Formula & Space group & System & Functional & Remark & Result & observed \\
\hline
YBiO2Te & I4mm & - & PBE & - & volume per atom 20.1 A^3/atom & - \\
bcc tantalum metal & - & under 5 GPa & PBE & - & N(E) within ~0.2 eV of E$_{F}$ 1.312 states/eV per atom; average electron speed at the Fermi level 6.078 10⁵ m/s; direction-averaged ω$_{p}$ 8.998 eV; ρ × λ (directional average) 4.163 10⁻¹⁶ Ω m² & Ta (Im-3m) at ambient pressure: plasma energy 6.2 eV \\
Co2 Nb2 O9 Sr1 & #36 & - & r2SCAN & - & largest local magnetic moment (spin contribution) 2.790 μB & - \\
NaSnNiF6 & P321 & - & PBE+U & - & volume per atom 13.6 A^3/atom & - \\
Cu5 Ni1 Sn2 & #6 & - & PBEsol & - & volume per atom 13.5 A^3/atom & - \\
Ca2N & R-3m & at 3 GPa & PBEsol & - & N(E) within ~0.2 eV of E$_{F}$ 0.298 states/eV per atom; average electron speed at the Fermi level 4.634 10⁵ m/s; direction-averaged ω$_{p}$ 2.755 eV; ab-plane unscreened plasma frequency 3.285 eV; free-carrier plasma energy in the c direction 1.088 eV; ρ × λ (directional average) 30.18 10⁻¹⁶ Ω m² & Ca2N (R-3m) at ambient pressure: plasma energy 2.78 eV (Drude-Lorentz fit to reflectivity) \\
Ga1 In1 O3 & #161 & - & PBEsol & - & volume per atom 11.1 A^3/atom & Ga1 In1 O3 (P63/mmc): volume 11.42 Å³/atom (diffraction) \\
ordered Al$_{1.5}$Ga$_{0.5}$O$_{3}$ & #146 & (0001)-plane biaxial strain: +2% & PBEsol & - & electron band mass 0.36 m_0 & - \\
ordered In$_{0.4}$Al$_{0.6}$P & #44 & - & GFN1-xTB (tight binding) & - & bulk modulus B 70 GPa & - \\
WMoS4 & - & sheet, +4% biaxial strain in its plane & optB88-vdW & - & lowest zone-centre optic mode frequency (negative when imaginary) 128.2 cm⁻¹ & - \\
beta-antimony(III) telluride & #12 & - & PBE+D4 & - & volume per atom 31.8 A^3/atom & Sb2Te3 (R-3m): volume 31.97 Å³/atom (302 K, diffraction) \\
Ir4 Pt1 Ru1 Si6 & #121 & - & PBEsol & - & volume per atom 15.5 A^3/atom & - \\
Pb3 S1 Se5 Zn3 & #156 & - & PBEsol & - & theoretical electronic band gap 0.23 eV & - \\
PbFCl-type SrFBr & - & +5.4% shear deformation between [001] and [110] & PBEsol & without LO-TO splitting & ω$_{max}$(Γ) 291 cm⁻¹ & - \\
ordered Ga$_{0.5}$Al$_{0.5}$Sb$_{0.375}$As$_{0.625}$ & #6 & - & PBEsol & - & E$_{f}$ -0.25 eV/atom & - \\
Sc2Pb2S5 & - & sheet & WC & - & CBM depth below vacuum 5.63 eV & - \\
ordered WS$_{0.5}$SeTe$_{0.5}$ & #156 & P3m1 ordering, 17% unlike pairs & r2SCAN+D3(BJ) & - & mass density 9.042 g/cc; mean nearest-neighbour distance 2.526 Å; lattice parameter a 3.320 Å; cell length c 26.37 Å & - \\
Co1 Mg2 O5 Zn2 & #166 & - & PBE+U & - & net magnetic moment μ 0.30 Bohr magnetons per atom & - \\
B2 ScAg & #221 & - & LDA & - & volume per atom 18.6 A^3/atom & volume 19.86 Å³/atom (diffraction) \\
Ag2 S4 W1 Zr1 & #156 & under 1 GPa & LDA & - & theoretical electronic band gap 0.00 eV & - \\
ordered RbCl$_{0.6}$Br$_{0.4}$ & #71 & (001)-plane biaxial strain: +0.5% & PBEsol & - & E$_{strained}$ − E$_{unstrained}$ 0.013 meV/atom; mean in-plane stress σ$_{∥}$ (positive = tensile) 0.134 GPa & - \\
ordered Sn$_{0.5}$Ge$_{0.5}$O$_{2}$ & #65 & (010)-plane biaxial strain: +1.5% & CHGNet 0.3.0 (machine-learned potential) & - & E$_{strained}$ − E$_{unstrained}$ 7.668 meV/atom; mean in-plane stress σ$_{∥}$ (positive = tensile) 6.768 GPa & - \\
bcc technetium & - & - & MACE-MPA-0 (machine-learned potential) & - & energy relative to the face-centred cubic (fcc) structure 190.9 meV/atom & - \\
ordered Si$_{1.5}$Sn$_{0.25}$Ge$_{0.25}$C & #1 & (001)-plane biaxial strain: +0.5% & PET-OMat-S (machine-learned potential) & - & volume per atom 14.0 A^3/atom & - \\
ordered In$_{0.5}$Ga$_{0.5}$Te & #23 & -1% uniaxial deformation along [100] & PBE & - & lattice parameter a 6.915 Å; cell parameter along the b axis 8.397 Å; cell length c 8.479 Å; mass density 5.932 g/cc; mean nearest-neighbour distance 2.899 Å; d$_{min}$(Ga–first shell) 2.688 Å & - \\
rhombohedral double perovskite Ba$_{2}$BiTaO$_{6}$ & - & - & PBEsol & - & electron band mass 0.48 m_0 & - \\
CsAu3O2 & P-3m1 & -0.75% biaxial strain in the (10-10) plane & PBE & - & volume per atom 28.7 A^3/atom & - \\
Al2 Cu1 Ni1 & #123 & +3% strain along [001], no Poisson relaxation & PET-OMat-S (machine-learned potential) & without LO-TO splitting & ω$_{max}$(Γ) 319 cm⁻¹ & - \\
ilmenite-type manganese metagermanate & #148 & +2% strain along [0001], no Poisson relaxation & rigid-ion Morse (force field) & - & E$_{strained}$ − E$_{unstrained}$ 3.313 meV/atom; σ (uniaxial, tension positive) 4.941 GPa & - \\
Hf1 Mg1 Ta2 & #25 & under 8 GPa & LDA & - & N(E) within ~0.2 eV of E$_{F}$ 0.921 states/eV per atom & - \\
Ge1 Mg2 O6 Ti1 & #146 & - & PBE & - & hole eff. mass (directional harmonic avg.) 1.639 m_0 & - \\
As1 Ga1 In2 Sb2 & #44 & - & PET-OMAD-S+D3(BJ) (machine-learned potential) & - & G$_{H}$ 21.79 GPa; Young's modulus E in the Hill approximation 57.30 GPa; Voigt-Reuss-Hill Poisson ratio ν$_{VRH}$ 0.315; calculated Vickers hardness (empirical relation) 3.290 GPa; longitudinal wave speed c$_{L}$ in a polycrystal 3.712 km/s; shear sound speed (polycrystalline) 1.930 km/s & - \\